First-principles data

According to r2SCAN, Au3V (Pm-3m, cubic) has a D(E) averaged from about 0.2 eV below to about 0.2 eV above E_F of 0.755 states/eV per atom, a ⟨v_F⟩ of 3.369 10⁵ m/s, an electron spin polarization in an energy window around E_F of 44.08 %, a second-order elastic constant C11 of 145.0 GPa, a second-order elastic constant C12 of 124.5 GPa and a second-order elastic constant C44 of 37.17 GPa. According to PBEsol, AgLaSbF (P4/nmm, tetragonal) (uniaxially strained by -3% along [001]) has a calculated band gap of 0.00 eV. At the PBEsol level, TiRuBi2O6 (C2/m, monoclinic) (at p = 8 GPa) shows a D(E) averaged from about 0.2 eV below to about 0.2 eV above E_F of 0.365 states/eV per atom. At the r2SCAN level, AlGa2Co6 (C2/m, monoclinic) shows an atomic volume of 11.8 Å^3/atom. At the EAM (force field) level, CuAu7 (I4/mmm, tetragonal) (remark: without LO-TO splitting) shows a highest-frequency Γ mode without LO–TO splitting of 146 cm⁻¹. When Bi2Te3 (R-3m) is measured, the smallest direct gap is 0.18 eV. According to B1WC, Bi2Te3 (Fdd2) has a calculated minimum vertical band gap of 0.982 eV. At the r2SCAN level, NiMnBaP2 (I-4m2, tetragonal) (strained +4.5% in shear between [001] and [100]) shows a mean distance to the closest neighbouring atom of 2.421 angstrom, a minimum distance from Ba to its nearest neighbors of 3.263 angstrom and a maximum first-shell bond length around barium of 3.772 angstrom. At the HSE06 level, SnIn2PbO6 (R-3, rhombohedral) (at p = 1.5 GPa) shows an atomic volume of 15.6 Å^3/atom. At the r2SCAN level, In2BAl5N8 (Cm) shows a formation energy from the elements of -0.98 eV/atom. Experiment gives unstrained Mo3S4 (R-3) a = 9.2, c = 10.88 Å (diffraction). Experiment gives unstrained Mo3S4 (R-3) a density of 5.2 g/cm³ (X-ray density from lattice parameters). According to r2SCAN, Mo3S4 (R-3) (-1.5% uniaxial strain along [1-100]) has a c lattice constant of 11.03 angstrom, a mass per unit volume of 5.143 g/cm3, a mean distance to the closest neighbouring atom of 2.418 angstrom, a minimum distance from S to its nearest neighbors of 2.412 angstrom, a maximum first-shell bond length around sulfur of 2.456 angstrom and a mean transverse strain ε_trans of 0.492 %. At the r2SCAN level, Mo8Cu (I4/mmm, tetragonal) shows a lattice constant a of 9.352 angstrom, a c lattice constant of 3.147 angstrom, a mass per unit volume of 10.03 g/cm3, a mean distance to the closest neighbouring atom of 2.692 angstrom, a minimum distance from Cu to its nearest neighbors of 2.714 angstrom and a maximum first-shell bond length around copper of 2.714 angstrom. At the rev-vdW-DF2 level, Al3Se2S (P3m1, trigonal) shows an atomic volume of 23.9 Å^3/atom.